Within PET-OMAD-S (machine-learned potential), BaReO$_{3}$ in P6$_{3}$mc (under biaxial strain of -1% in the (0001) plane) is found to have a cell volume per atom of 14.8 Å³ per atom.
IrNiSi$_{2}$ in P4mm was studied in r2SCAN meta-GGA, where its cell volume per atom equals 12.7 Å³ per atom.
Hf$_{3}$Ta$_{3}$C$_{4}$ in P3m1 was studied in MACE-MPA-0 (machine-learned potential), where its cell volume per atom equals 14.1 Å³ per atom.
Within r2SCAN+D3(BJ), sphalerite (ZnS) is found to have a cell volume per atom of 19.1 Å³ per atom. In the lab, it shows a volume of 19.84 Å³/atom (diffraction).
Within GGA-PBE, In$_{4}$AlN$_{2}$As$_{3}$ in R3m is found to have a cell volume per atom of 22.5 Å³ per atom.
Within GGA-PBE, Hf$_{2}$CN in Pm is found to have a cell volume per atom of 12.2 Å³ per atom.
Fe$_{2}$Co$_{2}$Pd$_{3}$Ni in P2/m (under biaxial strain of +1.6% in the (001) plane) was studied in PW91, where its cell volume per atom equals 13.3 Å³ per atom.
AgBr in Cmcm was studied in r2SCAN meta-GGA, where its cell volume per atom equals 23.2 Å³ per atom. Measurements on AgBr (Fm-3m) find a volume of 24.04 Å³/atom (diffraction).
Within SevenNet-0 (machine-learned potential), HfNb$_{2}$GeO$_{8}$ in Cm is found to have a cell volume per atom of 15.0 Å³ per atom.
Within GGA-PBE, Ta2TiC3 in C2/m (-3% uniaxial strain along [100]) is found to have a cell volume per atom of 10.7 Å³ per atom.
RuCoNi$_{2}$Si$_{8}$ in R3m (at 2 GPa) was studied in PET-MAD-S 1.6 (machine-learned potential), where its cell volume per atom equals 13.2 Å³ per atom.
TaNb$_{2}$V$_{2}$N$_{5}$ in R3m (at 4 GPa) was studied in MACE-MPA-0 (machine-learned potential), where its cell volume per atom equals 9.9 Å³ per atom.
Within PET-OMAD-S (machine-learned potential), NbN in P63mc is found to have a cell volume per atom of 12.8 Å³ per atom. As measured, NbN (Fm-3m) has a volume of 10.52 Å³/atom (diffraction).
Within PBE+D3(BJ), SnZnO$_{2}$ in P4mm is found to have a cell volume per atom of 16.7 Å³ per atom.
Within revTPSS, rock-salt TiC in Fm$\bar{3}$m (at 9 GPa) is found to have a cell volume per atom of 9.8 Å³ per atom. Measurements on TiC (Fm-3m) at ambient pressure find a volume of 10.13 Å³/atom (diffraction).
AgAl5S8 in F-43m was studied in AM05, where its cell volume per atom equals 18.6 Å³ per atom.
Within WC, tetragonal WSi2 in I4/mmm is found to have a cell volume per atom of 13.5 Å³ per atom. Experimentally, WSi2 (I4/mmm) has a volume of 13.48 Å³/atom (diffraction).
CsCl-type RuTi was studied in rev-vdW-DF2, where its cell volume per atom equals 14.5 Å³ per atom. Measurements on it find a volume of 14.42 Å³/atom (diffraction).
Within GGA-PBEsol, La$_{4}$Mn$_{3}$CoSi$_{4}$ in Pmm2 is found to have a cell volume per atom of 19.5 Å³ per atom.
perovskite KZnF$_{3}$ (-2% uniaxial deformation along [001]) was studied in PBE+D3, where its cell volume per atom equals 14.0 Å³ per atom. In the lab, unstrained KZnF3 (Pm-3m) shows a volume of 13.29 Å³/atom (diffraction).
LaYGa$_{2}$O$_{6}$ in P4/mmm (at 4 GPa) was studied in r2SCAN meta-GGA, where its cell volume per atom equals 11.1 Å³ per atom.
NbSi$_{2}$C$_{2}$Sn in P3m1 was studied in PET-OMat-S (machine-learned potential), where its cell volume per atom equals 15.1 Å³ per atom.
Within PBE+D3(BJ), CuC$_{5}$N$_{3}$H$_{4}$S in P2$_{1}$ is found to have a cell volume per atom of 11.4 Å³ per atom. In experiments on it, the volume is 12.08 Å³/atom (293 K, diffraction).
SrNbO3 in Cmcm (at 5 GPa) was studied in r2SCAN meta-GGA, where its cell volume per atom equals 12.4 Å³ per atom. Measurements on SrNbO3 (Pnma) at ambient pressure find a volume of 13.07 Å³/atom (diffraction).